Calculated properties

- CrHfCN (space group Imma): r2SCAN+rVV10 (remark: doubtful: it includes the strain energy of another functional's geometry) configurational energy (I-4m2 ordering taken as zero) -9.802 meV per atom
- chalcopyrite AgAlSe2, biaxially strained by +0.5% in the (001) plane: DFT-PBEsol mean atomic volume 24.1 Å3/atom [measured: unstrained AgAlSe2 (I-42d): volume 23.83 Å³/atom (diffraction)]
- Y3ScO6 (space group R3), uniaxial strain ε = +0.8% along [0001]: hybrid DFT (HSE06) a 5.647 Å, cell parameter along the c axis 14.92 Å, volumetric mass density 4.928 g/cc, ⟨dNN⟩ 2.166 Å, shortest bond length from Sc to its first coordination sphere 2.101 Å, longest Sc bond length in the first coordination shell 2.196 Å
- Ba2In5Al3 (space group P-4m2), biaxially strained by +0.75% in the (001) plane: DFT (r2SCAN) a 4.877 Å, cell parameter along the c axis 11.69 Å, volumetric mass density 5.554 g/cc, ⟨dNN⟩ 2.990 Å, shortest bond length from Al to its first coordination sphere 2.731 Å, longest Al bond length in the first coordination shell 2.815 Å
- Co2NiSn (space group P4/mmm): HSEsol total magnetic moment per atom 0.87 μB/atom
- Sr3Bi2O8 (space group R-3m), on the lattice of Sr3V2O8: mTASK calculated band gap Eg 2.80 eV
- MnAl2HfO6 (space group R3): MACE-MPA-0 (machine-learned potential) (remark: not the ground state) B0 171 GPa
- YSc2InN4 (space group Pmmm): DFT (r2SCAN) minimum optical phonon frequency ω_min at the Γ point (imaginary modes negative) 131.5 1/cm
- γ-Bi2Sn2O7: optB88-vdW calculated band gap Eg 2.76 eV [measured: Bi2Sn2O7 (phase not stated): optical gap 2.79 eV (powder, direct-transition Tauc plot, UV-vis diffuse reflectance)]
- Sc3PdNi2 (space group P4/mmm): r2SCAN+rVV10 mean atomic volume 16.2 Å3/atom
- K2CrSe2 (space group Ibam): DFT (r2SCAN) (remark: not the ground state) mean atomic volume 30.3 Å3/atom
- V4Te3Se5 (space group Pm): DFT-PBEsol ΔHf -0.52 eV/atom
- Ag2CaSiS4 (space group Pmn2_1), biaxially strained by +1.5% in the (001) plane: DFT (r2SCAN) calculated band gap Eg 2.31 eV
- Ca2LaInSi (space group I4mm), -1.5% biaxial strain in the (001) plane, other dimensions held: r2SCAN+rVV10 calculated band gap Eg 0.00 eV
- NiCo4Ge2 (space group R-3m), -1.5% biaxial strain in the (0001) plane: DFT-PBEsol strain along the (0001) plane normal 1.005 %
- BaZn2Bi2 (space group I4/mmm): BEEF-vdW mean atomic volume 30.1 Å3/atom